Calculated properties

Measurements on Pr2W2O9 (P21/c) find a volume of 12.95 Å³/atom (diffraction). HSE06 predicts that Pr2W2O9 (P21/c) has a mean atomic volume of 13.1 Å³ per atom.
derived from a search for surface states (r2SCAN) gives calcium tantalum oxynitride (Pmc21) a fraction of the bulk semilocal band gap retained at the surface of 100 %.
DD-RSH-CAM with spin-orbit coupling predicts that AgCd2AlO4 (Pmn21) has a theoretical band gap E_g of 2.80 eV.
r²SCAN gives a neutral S vacancy (VS) in Zn2SiS4 (I-4) (S-rich growth conditions) a defect formation energy of 3.20 eV.
r²SCAN gives the (0001) surface of ScHfN (P3m1) a surface formation energy of 1.67 J m-2.
r²SCAN predicts that barium zinc oxide (P3121) has an energy of the next band above the CBM at the same k-point, relative to the CBM of 1.59 eV, a minimum energy spacing between the highest and second-highest valence bands near the band edge of 0.00 eV, an effective hole mass m_h* along the direction of smallest mass of 3.87 m_0, an effective hole mass m_h* along the direction of largest mass of 4.43 m_0, a magnitude of the exchange splitting of the valence band edge of 0.00 eV and an energy separation between the highest and second-highest valence bands at the VBM k-point of 0.08 eV.
the study of a defect (r2SCAN, against HSE06's band edges) predicts that a F interstitial (F_i) in Ba2ZnO3 (C2/c) has a defect formation energy at mid-gap under the most favorable growth conditions of 0.62 eV and a formation energy of the interstitial with the Fermi level at midgap, referenced to the pure element of -3.36 eV.
r²SCAN predicts that the (011) Hf3ZnN surface (Cmcm) has a surface formation energy of 2.11 J m-2.
r²SCAN gives Ta3AlC (Cmcm) a min. plasma freq. over all directions of 2.34 eV, a maximum plasma frequency over all directions of 4.11 eV, an a-axis plasma frequency of 4.11 eV, an ω_p,b of 2.34 eV, a plasma frequency for light polarized along c of 4.09 eV and a r.m.s. velocity on the Fermi surface of 4.69 10⁵ m/s.
r²SCAN predicts that Hf3Ta2Ge3 (P63/mcm) has a meta-GGA (r2SCAN) adsorption energy for *F of -2.612 eV.
r²SCAN predicts that Zn2SnSe4 (I-42m) has a mean atomic volume of 25.8 Å³ per atom.
r2SCANh predicts that thortveitite-type indium pyrosilicate has an E_form of -2.53 eV per atom.
a learned potential, on slabs that it relaxed and DFT didn't predicts that Sc2MgHf (P-6m2) has an average surface energy of the equilibrium crystal shape from slabs relaxed with a machine-learned potential rather than DFT of 1.33 J m-2, a fractional contribution of the dominant facet family to the Wulff surface area, using MLFF-relaxed rather than DFT-relaxed slabs of 23 %, a flatness of the equilibrium crystal shape from slabs relaxed with a machine-learning potential rather than DFT of 1.16, an elongation of the equilibrium crystal shape from slabs relaxed with a machine-learned potential rather than DFT of 1 and a sphericity of the equilibrium crystal shape from slabs relaxed with a machine-learning potential rather than DFT of 0.96.
r2SCAN+rVV10 predicts that yttrium orthoborate (Cmcm) has a net magnetic moment μ of 0.00 μB per atom.
r2SCAN+rVV10 gives Cu2InBS4 (I-4) a G of 39 GPa and a modulus of elasticity in tension of 103 GPa.
r²SCAN gives Hf5TaN6 (C2/m) (remark: 100% if the elements aren't told apart) a proportion of the equilibrium particle surface occupied by the dominant facet type of 67 %.